Simulation summary

We ran GGA-PBEsol on a two-dimensional (2D) nanosheet of monoclinic ordered W$_{0.5}$Mo$_{0.5}$Te$_{2}$ in No. 12 (2 layers) and found that its electron affinity is 3.72 eV. When the (001) facet of tetragonal zirconium orthogermanate (ZrGeO$_{4}$) in No. 88 (5.3 Å film) is calculated with HSE06 hybrid DFT, the electron affinity is 3.19 eV. We ran DFT-LDA on a sheet of Sb2Se3 in Pnma (2 layers) and found that its electron affinity is 4.57 eV. As measured, Sb2Se3 (Pnma) has an electron affinity of 4.15 eV. When a two-dimensional (2D) nanosheet of monoclinic Sn$_{3}$ZrS$_{8}$ in No. 10 (2 layers) is calculated with HSE06@PBE, the electron affinity is 5.49 eV. When a two-dimensional (2D) nanosheet of tetragonal tungsten(VI) sulfide (WS$_{3}$) in No. 130 (1 layer) is calculated with PBE+D3(BJ), the electron affinity is 4.69 eV. When the (10-10) facet of layered hexagonal aluminium nitride in No. 194 (8.6 Å film) is calculated with HSE06@PBE, the electron affinity is 2.70 eV. As measured, AlN (phase not stated) has an electron affinity of 1.9 eV (clean surface, approximate). When a sheet of Ga2TeSe in P3m1 (4 layers) is calculated with PBEsol+D3(BJ) (remark: doubtful), the electron affinity is 3.81 eV. We ran GGA-PBEsol on the (100) surface of OsSnS in Pmn21 (6.1 Å film) and found that its electron affinity is 4.31 eV. When a two-dimensional (2D) nanosheet of B$_{8}$C$_{4}$TeSe$_{3}$ is calculated with GGA-PBEsol (remark: doubtful), the electron affinity is 2.91 eV. When the (11-20) surface of HgZnSe2 in P3m1 (8.5 Å film) is calculated with PBE+D3(BJ), the electron affinity is 4.47 eV. When a film, in (010) orientation, of InScYN$_{3}$ (about 7 Å thick (on the ordered crystal's own axes), with Al for the outermost Y) is calculated with GGA-PBE, the electron affinity is 3.91 eV. We ran HSE06@PBE on the (100) surface of MgSiO3 in C2/m (5.2 Å film) and found that its electron affinity is 3.18 eV. When a two-dimensional (2D) nanosheet of hexagonal boron monophosphide (BP) in No. 194 (2 layers) is calculated with rev-vdW-DF2, the electron affinity is 4.92 eV. We ran r2SCAN meta-GGA on the (110) facet of B2 potassium iodide (9.2 Å film) and found that its electron affinity is 1.53 eV. As measured, KI (Fm-3m) has an electron affinity of 1.1 eV. When the (100) facet of orthorhombic In$_{3}$PAs$_{2}$ in No. 44 (8.5 Å film) is calculated with GGA-PBE, the electron affinity is 3.89 eV. We ran SCAN on the (010) facet of monoclinic Zn$_{2}$Na$_{2}$S$_{3}$ in No. 14 (3.5 Å film) and found that its electron affinity is 1.86 eV. When the (010) facet of monoclinic ordered Ga$_{0.75}$Al$_{0.25}$Sb in No. 8 (8.7 Å film) is calculated with PBE+D4, the electron affinity is 3.95 eV. When the (11-20) facet of hexagonal Ca$_{2}$SbBr in No. 187 (5.3 Å film) is calculated with PBE+D3(BJ), the electron affinity is 2.75 eV. We ran r2SCAN+rVV10 on a sheet of 3R-MoS2 in R3m (1 layer) and found that its electron affinity is 4.23 eV. In the lab, MoS2 (P63/mmc) shows an electron affinity of 4 eV. We ran vdW-DF-C09 on the (110) facet of zinc blende gallium monophosphide (9.6 Å film) and found that its electron affinity is 4.32 eV. When it is measured, the electron affinity is 3.45 eV (single crystal, (110) face, cleaved surface, approximate preliminary value, photoemission). We ran HSE06@PBE on a neutral Te-on-Se antisite defect (TeSe) (next to 1 Bi and 2 Sb) in a sheet of Bi$_{2}$Sb$_{2}$Se$_{3}$Te$_{3}$ (20-atom cell) (remark: doubtful) and found that its electron affinity is 4.56 eV. When the (11-20) facet of rhombohedral lanthanum gallium oxide in No. 167 (11.1 Å film) is calculated with GGA-PBEsol, the electron affinity is 3.50 eV. When a two-dimensional (2D) nanosheet of hexagonal SnSSe in No. 186 (1 layer) is calculated with LDA+SOC (remark: doubtful), the electron affinity is 5.67 eV. We ran HSE06@PBE on the (0001) facet of rhombohedral diindium trioxide (7.4 Å film) and found that its electron affinity is 4.95 eV. Experiment gives In2O3 (Ia-3) an electron affinity of 4.5 eV. When the (10-10) facet of wurtzite indium mononitride (9.2 Å film) is calculated with GGA-PBEsol, the electron affinity is 4.85 eV. Experimentally, InN (P63mc) has an electron affinity of 5.8 eV (approximate value). When the (010) facet of orthorhombic ordered Sn$_{0.5}$Ge$_{0.5}$N in No. 46 (11.7 Å film) is calculated with WC, the electron affinity is 3.89 eV. When a two-dimensional (2D) nanosheet of SnMgIBr$_{5}$ is calculated with GGA-PBE (remark: doubtful), the electron affinity is 5.18 eV. We ran PBEsol+D3(BJ) on the (110) facet of cubic aluminium antimonide (4.4 Å film) and found that its electron affinity is 3.81 eV. Experimentally, it has an electron affinity of 3.6 eV ((110) face, photoelectric threshold minus the band gap). We ran GGA-PBEsol on the (100) facet of monoclinic yttrium orthotantalate (YTaO$_{4}$) in No. 4 (10.2 Å film) and found that its electron affinity is 3.88 eV. We ran GGA-PBE on the (10-10) facet of rhombohedral GaInS$_{3}$ in No. 155 (3.7 Å film) and found that its electron affinity is 4.52 eV. We ran GGA-PBE on the (100) facet of monoclinic ordered Hf$_{0.5}$Zr$_{0.5}$O$_{2}$ in No. 4 (10.2 Å film) and found that its electron affinity is 3.72 eV. We ran GGA-PBEsol on the (11-20) surface of Ca2NBr in R-3m (7.3 Å film) and found that its electron affinity is 1.83 eV.